Simulation summary

At the GGA-PBE level, Al3NSb2 [I-4m2] shows a DOS near E_F (about ±0.2 eV) of 0.215 states/eV per atom.

According to GGA-PBEsol, zinc silicon nitride (ZnSiN2) [R3m, rhombohedral] (+1.5% (11-20) biaxial strain) has a cell parameter a of 3.083 Å, a unit-cell parameter c of 15.71 Å, a ρ of 4.736 g/cm³, an average nearest-neighbour interatomic distance of 1.784 Å, a shortest N–neighbor distance in the first coordination shell of 1.660 Å and a d_max from N to its first coordination shell of 2.133 Å.

At the GGA-PBEsol level, SnS2 [I-42d] shows a V/N of 27.5 Å3/atom.

According to GGA-PBEsol, Hf2N3Nb [P-3m1, trigonal] has a (ρλ)_c of 9.331 10⁻¹⁶ Ω m².

According to GFN1-xTB (tight binding), zinc-blende GeSi has a V/N of 23.1 Å3/atom.

At the GGA-PBEsol level, magnesium germanium nitride (MgGeN2) [P3m1, trigonal] (+0.8% (0001) biaxial strain) (remark: without LO-TO splitting) shows a highest optical phonon frequency at Γ of 808 cm-1.

At the GGA-PBEsol level, CdS2Zn [P-4m2, tetragonal] (under 0.5 GPa pressure) shows a change in cell volume of -0.709 %.

According to GGA-PBEsol, LiGaGe [P63mc] has a V/N of 16.9 Å3/atom. In the lab, it shows a volume of 17.07 Å³/atom (diffraction).